Computed values

Within r2SCAN+D3(BJ), AlTe [R-3m] (-0.75% biaxial strain in the (0001) plane) is found to have a lattice constant a of 4.061 Å, a lattice constant c of 26.04 Å, a density of 4.141 g/cm³, a mean distance to the nearest neighbour of 2.604 Å, a shortest distance from Al to its first shell of neighbours of 2.542 Å and a longest distance from Al to its first shell of neighbours of 2.666 Å.
HfPt2O6 [P-31m] was studied in r2SCAN meta-GGA, where its lattice constant a equals 5.193 Å, its lattice constant c equals 4.378 Å, its density equals 10.80 g/cm³ and its mean distance to the nearest neighbour equals 2.023 Å.
Within r2SCAN meta-GGA, Pt3Pd [I4/mmm] ((001) in-plane biaxial strain of +1.5%) is found to have a lattice constant a of 3.997 Å, a lattice constant c of 7.640 Å, a density of 18.82 g/cm³, a mean distance to the nearest neighbour of 2.765 Å, a shortest distance from Pd to its first shell of neighbours of 2.765 Å and a longest distance from Pd to its first shell of neighbours of 2.827 Å.
PtCoO2 [R-3m] was studied in r2SCAN meta-GGA, where its lattice constant a equals 2.822 Å, its lattice constant c equals 17.80 Å, its density equals 11.61 g/cm³, its mean distance to the nearest neighbour equals 1.921 Å, its shortest distance from Co to its first shell of neighbours equals 1.894 Å and its longest distance from Co to its first shell of neighbours equals 1.894 Å. When it is measured, a = 2.823, c = 17.808 Å (delafossite, hexagonal setting, powder XRD).
Sc3Ru2Au [P4/mmm] was studied in r2SCAN meta-GGA, where its lattice constant a equals 3.268 Å, its lattice constant c equals 9.666 Å, its density equals 8.592 g/cm³, its mean distance to the nearest neighbour equals 2.774 Å and its mean distance from Ru to its 8 nearest neighbours equals 2.774 Å.
Within HSE06+D3, HfW2O8 [P-3m1] is found to have a lattice constant a of 5.844 Å, a density of 6.115 g/cm³, a mean distance to the nearest neighbour of 1.790 Å, a shortest distance from W to its first shell of neighbours of 1.720 Å and a longest distance from W to its first shell of neighbours of 1.793 Å.
Within r2SCAN meta-GGA, CaHgBr2 [R-3m] is found to have a lattice constant a of 4.202 Å, a lattice constant c of 32.96 Å, a density of 3.960 g/cm³ and a mean distance to the nearest neighbour of 3.150 Å.
GeSi3 [P3m1] was studied in r2SCAN meta-GGA, where its lattice constant a equals 3.865 Å, its lattice constant c equals 6.392 Å, its density equals 3.150 g/cm³, its mean distance to the nearest neighbour equals 2.369 Å, its shortest distance from Ge to its first shell of neighbours equals 2.382 Å and its longest distance from Ge to its first shell of neighbours equals 2.414 Å.
BaLa2SnO6 [R3] (under uniaxial strain of -3% in the [0001] direction) was studied in r2SCAN meta-GGA, where its lattice constant a equals 6.142 Å, its lattice constant c equals 15.26 Å, its density equals 6.295 g/cm³, its mean distance to the nearest neighbour equals 2.201 Å, its shortest distance from O to its first shell of neighbours equals 2.088 Å and its longest distance from O to its first shell of neighbours equals 2.533 Å.
Within r2SCAN meta-GGA, Ta4Nb4MnFe [Cmmm] is found to have a lattice constant a of 4.489 Å, a lattice constant b of 16.24 Å, a lattice constant c of 4.491 Å, a density of 12.24 g/cm³, a mean distance to the nearest neighbour of 2.732 Å and a shortest distance from Fe to its first shell of neighbours of 2.698 Å.
B19 VPt (under uniaxial strain of -0.8% in the [010] direction) was studied in r2SCAN meta-GGA, where its lattice constant a equals 4.384 Å, its lattice constant b equals 2.660 Å, its lattice constant c equals 4.786 Å, its density equals 14.64 g/cm³, its mean distance to the nearest neighbour equals 2.660 Å and its shortest distance from Pt to its first shell of neighbours equals 2.660 Å. When VPt (Pmma) is measured, a = 4.42 Å (on the paper's own axes).
Within r2SCAN meta-GGA, NbMoCN [P-6m2] is found to have a lattice constant a of 2.938 Å, a lattice constant c of 11.48 Å, a density of 8.316 g/cm³ and a mean distance to the nearest neighbour of 2.212 Å.
Within HSE06 hybrid DFT, Ga4PAs2Sb [I-4] (under uniaxial strain of -2% in the [110] direction) is found to have a lattice constant a of 5.687 Å, a lattice constant c of 11.57 Å, a density of 5.164 g/cm³, a mean distance to the nearest neighbour of 2.432 Å, a shortest distance from As to its first shell of neighbours of 2.441 Å and a longest distance from As to its first shell of neighbours of 2.489 Å.
Within r2SCAN meta-GGA, MgSnBr6 [R-3] ((0001) in-plane biaxial strain of +3%) is found to have a lattice constant a of 6.849 Å, a lattice constant c of 17.77 Å, a density of 4.296 g/cm³, a mean distance to the nearest neighbour of 2.657 Å, a shortest distance from Sn to its first shell of neighbours of 2.649 Å and a longest distance from Sn to its first shell of neighbours of 2.649 Å.
MgCdTe2 [R3m] was studied in r2SCAN meta-GGA, where its lattice constant a equals 4.607 Å, its lattice constant c equals 22.50 Å, its density equals 4.720 g/cm³ and its mean distance to the nearest neighbour equals 2.808 Å.
Within DFT (PBEsol), AuAgSn4 [P2/m] is found to have a lattice constant a of 4.808 Å, a lattice constant b of 4.607 Å, a lattice constant c of 6.737 Å, a density of 8.696 g/cm³, a mean distance to the nearest neighbour of 2.873 Å and a β of the conventional cell of 93.94 °.
Ga2Al3P2Sb3 [R3m] (at p = 6 GPa) was studied in HSE06 hybrid DFT, where its lattice constant a equals 4.042 Å, its lattice constant c equals 49.92 Å, its density equals 4.567 g/cm³, its mean distance to the nearest neighbour equals 2.427 Å, its shortest distance from P to its first shell of neighbours equals 2.323 Å and its longest distance from P to its first shell of neighbours equals 2.416 Å.
NaCl-type GaTe was studied in r2SCAN meta-GGA, where its lattice constant a equals 5.860 Å, its density equals 6.512 g/cm³ and its mean distance to the nearest neighbour equals 2.930 Å. Measurements on GaTe (monoclinic, C2/m) find a density of 5.44 g/cm³.
Within DFT (PBEsol), VPbO2 [R-3m] (under uniaxial strain of +3% in the [1-100] direction) is found to have a lattice constant a of 3.145 Å, a lattice constant c of 20.56 Å, a density of 8.434 g/cm³, a mean distance to the nearest neighbour of 2.130 Å, a shortest distance from O to its first shell of neighbours of 2.013 Å and a longest distance from O to its first shell of neighbours of 2.055 Å.
scheelite-type SrMoO4 [I41/a] was studied in r2SCAN meta-GGA, where its lattice constant a equals 5.411 Å, its lattice constant c equals 11.98 Å, its density equals 4.686 g/cm³, its mean distance to the nearest neighbour equals 1.909 Å, its shortest distance from Sr to its first shell of neighbours equals 2.582 Å and its longest distance from Sr to its first shell of neighbours equals 2.614 Å. Experimentally, it has a = 5.411, c = 12.056 Å (diffraction) and a density of 4.701 g/cm³ (tetragonal, 298 K).
CoCu2Pd2 [P3m1] (at p = 16 GPa) was studied in r2SCAN meta-GGA, where its lattice constant a equals 3.897 Å, its lattice constant c equals 4.949 Å, its density equals 10.18 g/cm³, its mean distance to the nearest neighbour equals 2.404 Å and its mean distance from the Pd site to its 11 nearest neighbours equals 2.632 Å.
Within r2SCAN meta-GGA, LaZr2Ir2 [I4/mmm] is found to have a lattice constant a of 4.565 Å, a lattice constant c of 10.96 Å, a density of 10.27 g/cm³, a mean distance to the nearest neighbour of 2.821 Å, a shortest distance from Zr to its first shell of neighbours of 2.694 Å and a longest distance from Zr to its first shell of neighbours of 2.694 Å.
Within r2SCAN meta-GGA, BaPdZn2 [R-3m] is found to have a lattice constant a of 4.420 Å, a lattice constant c of 17.11 Å, a density of 6.447 g/cm³ and a mean distance to the nearest neighbour of 2.767 Å.
Ti3In [Pm-3m] was studied in r2SCAN meta-GGA, where its lattice constant a equals 4.154 Å, its density equals 5.988 g/cm³, its mean distance to the nearest neighbour equals 2.937 Å and its shortest distance from In to another atom equals 2.937 Å.